compound; symmetry; case; theory; remark; result; measured
gamma′-Ni3Al; -; -1% uniaxial deformation along [001]; LDA+SOC; -; "DOS within ~0.2 eV of EF 1.049 states/eV per atom; highest spin magnetic moment among all atomic sites 0.193 μ_B; largest magnitude of the atomic orbital moment μL 0.013 μ_B"; unstrained Ni3Al (cubic Cu3Au type (L1_2), Pm-3m): ordered moment 0.075 μB (for Ni, magnetisation)
VRh3; Pm-3m; +0.75% uniaxial deformation along [111]; PBEsol; -; "DOS within ~0.2 eV of EF 0.589 states/eV per atom; mean Fermi velocity ⟨vF⟩ 4.884 10⁵ m/s; strain energy per atom 1.206 meV per atom; stress along the uniaxial loading direction (positive for tension) 3.859 GPa"; -
Ba2CaTaO6; C2/m; -; HSE06; -; DOS within ~0.2 eV of EF 0.737 states/eV per atom; -
Hg2GeSiBi4; I-4; -; r2SCAN+SOC; -; DOS within ~0.2 eV of EF 0.150 states/eV per atom; -
Hf3TiPd2; P4mm; -2.4% biaxial strain in the (001) plane, other dimensions held; TM; -; "DOS within ~0.2 eV of EF 0.633 states/eV per atom; strain energy per atom 23.62 meV per atom; avg. in-plane stress (+ = tension) -8.862 GPa"; -
Si2CGe; Fmm2; -; BEEF-vdW; -; DOS within ~0.2 eV of EF 0.034 states/eV per atom; -
SnGe3; R-3m; +1% uniaxial deformation along [11-20]; HSE06; -; "DOS within ~0.2 eV of EF 0.027 states/eV per atom; strain energy per atom 0.828 meV per atom; stress along the uniaxial loading direction (positive for tension) 1.026 GPa"; -
Zr2CAs; R3m; on the lattice of Ti2CAs; TPSS; -; "DOS within ~0.2 eV of EF 0.539 states/eV per atom; mean Fermi velocity ⟨vF⟩ 4.494 10⁵ m/s"; -
ZrPd; Cmcm; -; PBEsol; -; "DOS within ~0.2 eV of EF 0.755 states/eV per atom; mean Fermi velocity ⟨vF⟩ 2.886 10⁵ m/s"; -
Pb2MgSn2S5; R-3m; -; r2SCAN+SOC; -; DOS within ~0.2 eV of EF 0.030 states/eV per atom; -
B19 TiAu; -; (100) in-plane biaxial strain of -3%; TPSS; -; "DOS within ~0.2 eV of EF 0.921 states/eV per atom; mean Fermi velocity ⟨vF⟩ 3.166 10⁵ m/s; spin polarisation in the vicinity of the Fermi level 12.82 %; highest spin magnetic moment among all atomic sites 0.665 μ_B"; unstrained TiAu (orthorhombic Pmma): ordered moment 0.15 μB (for Ti, neutron diffraction)
MgAuCu2; I-4m2; -; PBEsol; -; "DOS within ~0.2 eV of EF 0.302 states/eV per atom; mean Fermi velocity ⟨vF⟩ 10.66 10⁵ m/s; modulus of rigidity (Hill average) 38.13 GPa; aggregate Young's modulus Y (VRH) 103.7 GPa; elastic constant C11 143.1 GPa; elastic constant C12 115.2 GPa"; -
V6N; P-31m; on the lattice of Ti6N; SCAN; -; DOS within ~0.2 eV of EF 1.550 states/eV per atom; -
Zr2V2CN3; Cmmm; -; HSE06; -; DOS within ~0.2 eV of EF 0.269 states/eV per atom; -
Ti2NiPt; P4mm; -; PBEsol; -; "DOS within ~0.2 eV of EF 1.190 states/eV per atom; mean Fermi velocity ⟨vF⟩ 2.430 10⁵ m/s; modulus of rigidity (Hill average) 54.15 GPa; aggregate Young's modulus Y (VRH) 146.2 GPa; elastic constant C11 184.0 GPa; elastic constant C12 152.1 GPa"; -
PdTe5; Cmmm; at 1.5 GPa; WC; doubtful; DOS within ~0.2 eV of EF 0.368 states/eV per atom; -
Cu3O; P6322; on the lattice of Cu3N; LDA; -; DOS within ~0.2 eV of EF 0.179 states/eV per atom; -
Y2HfN; Immm; -; WC; -; "DOS within ~0.2 eV of EF 0.832 states/eV per atom; mean Fermi velocity ⟨vF⟩ 2.767 10⁵ m/s"; -
Ti4Cd3; P6/mmm; -; PBEsol+SOC; -; "DOS within ~0.2 eV of EF 1.291 states/eV per atom; highest spin magnetic moment among all atomic sites 0.345 μ_B; largest magnitude of the atomic orbital moment μL 0.006 μ_B"; -
V2WIn; P4/mmm; -; HISS; doubtful: a missing or small moment may come from starting with too little spin, or none; "DOS within ~0.2 eV of EF 0.564 states/eV per atom; mean Fermi velocity ⟨vF⟩ 3.558 10⁵ m/s"; -
ZrNi2Si2; I4/mmm; at 2.5 GPa; LDA (VWN); -; DOS within ~0.2 eV of EF 0.584 states/eV per atom; -
VS2; R3m; -; SCAN+rVV10; -; "DOS within ~0.2 eV of EF 0.228 states/eV per atom; mean Fermi velocity ⟨vF⟩ 1.411 10⁵ m/s; spin polarisation in the vicinity of the Fermi level -73.79 %; highest spin magnetic moment among all atomic sites 0.998 μ_B"; -
Sc3HfZn4; P4/mmm; -; HSE06; -; DOS within ~0.2 eV of EF 0.551 states/eV per atom; -
Au4SrAs2; R-3m; -; LDA; -; DOS within ~0.2 eV of EF 0.190 states/eV per atom; -